Simulation summary

Q: What does vdW-DF3-opt2 give for Rb₂AuBr in Fm-3m?
A: The bulk modulus is 17 GPa.

Q: What does HISS+SOC give for Ga3AsSb2 in P3m1 (at 4 GPa) (remark: doubtful)?
A: The theoretical band gap is 0.29 eV.

Q: What does PBEsol0 give for BaAg₂SnS₃Se in P1?
A: The theoretical band gap is 1.91 eV.

Task: estimate the rMGGAC result for Rb₃TeF in Pm-3m (ε_biax = +2% in the (001) plane).
Answer: theoretical band gap 3.33 eV

Task: estimate the r2SCAN+D3(BJ) result for ordered Sc₁.₅Ga₀.₅YN₃ in P-6m2 (remark: without LO-TO splitting).
Answer: highest zone-center phonon 787 cm-1

Q: What does DFT (r2SCAN) give for GeBi2STe3 in R3m (remark: doubtful: it includes the strain energy of another functional's geometry)?
A: The formation energy is -0.23 eV/atom.

Task: estimate the DFT-PBEsol result for MoIr₂Al in P4/mmm.
Answer: lowest optical phonon at the zone centre (negative if imaginary) 114.8 cm⁻¹

Q: What does r2SCAN-L give for Zr₂Ni₂Sn in Cmmm?
A: The density of states within about 0.2 eV of the Fermi level is 0.636 states/eV per atom.

Task: estimate the SevenNet-0 (machine-learned potential) result for TiMn₂O₆ in P-31m (remark: not the ground state).
Answer: volume 9.9 Å³/atom

Task: estimate the DFT-PBEsol result for B2AlP2As in I-4m2.
Answer: volume 15.0 Å³/atom

Task: estimate the DFT-PBEsol result for Mg3Ni5PdSb3 in Imm2.
Answer: density of states within about 0.4 eV of the Fermi level 0.444 states/eV per atom, shear modulus (Hill average) 39.92 GPa, Young's modulus (Hill average) 107.9 GPa, highest zone-centre vibration of the computed cell 293.3 cm⁻¹, energy of mixing from MgPd2Sb and MgNi2Sb in the Fm-3m structure 13.19 meV/atom and Poisson's ratio (Hill average) 0.352

Task: estimate the DFT (r2SCAN) result for PtCu in P4/nmm (at the lattice parameters of PtAu).
Answer: density of states within about 0.2 eV of the Fermi level 0.818 states/eV per atom, mean Fermi velocity 4.265 10⁵ m/s, Drude plasma energy (mean over directions) 6.060 eV, Drude plasma energy (in the basal plane) 6.753 eV, resistivity times mean free path, ρλ (mean over directions) 9.082 10⁻¹⁶ Ω m² and resistivity times mean free path, ρλ (in the basal plane) 7.462 10⁻¹⁶ Ω m²

Task: estimate the DFT-PBEsol result for Pt₂Ni₄AlGe₅ in I4/mmm.
Answer: density of states within about 0.4 eV of the Fermi level 0.443 states/eV per atom

Q: What does DFT (r2SCAN) give for Cr4Te5Se3 in R3?
A: The density is 6.498 g/cm³, the mean distance to the nearest neighbour is 2.632 Å, the lattice constant a is 9.355 Å, the lattice constant c is 10.96 Å, the mean distance from Se to its 4 nearest neighbours is 2.699 Å and the mean distance from Te to its 4 nearest neighbours is 2.795 Å.

Q: What does hybrid DFT (HSE06) give for CoNiIn2 in P4/mmm (remark: doubtful: the cell isn't fully relaxed)?
A: The magnetic moment is 0.46 μB/atom.

Q: What does DFT-PBEsol give for Ta₂W₄Ti in R-3m?
A: The resistivity at 300 K is 13.0 μΩ cm.

Task: estimate the hybrid DFT (HSE06) result for GaAlBAs₃ in P3m1 (5 GPa).
Answer: theoretical smallest direct gap 1.227 eV

Q: What does MACE-MPA-0 (machine-learned potential) give for AlN in F-43m (-0.5% uniaxial strain along [111])?
A: The energy relative to the unstrained cell is 0.326 meV/atom and the uniaxial stress, positive in tension is -1.972 GPa.

Task: estimate the hybrid DFT (HSE06) result for L21 TaCo₂Ga (-3.6% (001) biaxial strain, out-of-plane dimension fixed).
Answer: magnetic moment 0.50 μB/atom

Task: estimate the hybrid DFT (HSE06) result for V₂Tl in I4/mmm (at the lattice parameters of Nb₂Tl).
Answer: density of states within about 0.2 eV of the Fermi level 0.565 states/eV per atom and mean Fermi velocity 4.673 10⁵ m/s

Q: What does hybrid DFT (HSE06) give for potassium aurate in Cmcm?
A: The volume is 19.7 Å³/atom.
Experimentally, KAuO2 (Pmmm) has a volume of 15.75 Å³/atom (diffraction).

Task: estimate the PET-MAD-S 1.6+D3(BJ) (machine-learned potential) result for FrScSe₂ in R-3m (remark: without LO-TO splitting).
Answer: highest zone-center phonon 269 cm-1

Q: What does SevenNet-0 (machine-learned potential) give for MnRuNiAl in F-43m (uniaxial strain ε = +1.5% along [001])?
A: The lowest optical phonon at the zone centre (negative if imaginary) is 126.3 cm⁻¹.

Q: What does hybrid DFT (HSE06) give for LaZnSi in P6₃/mmc?
A: The elastic constant C33 is 124.1 GPa, the elastic constant C44 is 62.68 GPa, the Poisson's ratio (Hill average) is 0.189, the longitudinal speed of sound in a polycrystal is 5.349 km/s, the transverse speed of sound in a polycrystal is 3.311 km/s and the elastic Debye temperature is 384.6 K.